delafossite ScCuO2 [R-3m], -2.4% strain applied along the [0001] axis by PET-MAD-S 1.6 (machine-learned potential) -> volume 13 Å³ per atom; vs measured: unstrained ScCuO2 (R-3m): volume = 12.75 Å³/atom (diffraction)
InGaS2Se [Cmc2_1] by MVS -> calculated direct band gap 2.814 eV
LaHgPO [P4/nmm] by MACE-MPA-0 (machine-learned potential) -> shear modulus (VRH average) 25.88 GPa, Hill-averaged Young's modulus 69.76 GPa, elastic stiffness constant C11 144.5 GPa, elastic stiffness constant C12 57.02 GPa, elastic stiffness constant C13 52.94 GPa, elastic stiffness constant C33 90.95 GPa
CdHgZn2S4 [R3m], -4.5% strain applied along the [11-20] axis by MACE-MPA-0 (machine-learned potential) (remark: without LO-TO splitting) -> highest-frequency Γ mode without LO–TO splitting 312 1/cm